Computed values

## RuO2 in P42/mnm
MACE-MPA-0 (machine-learned potential) results
volume: 11.0 A^3/atom
experiment: volume 10.46 Å³/atom (diffraction)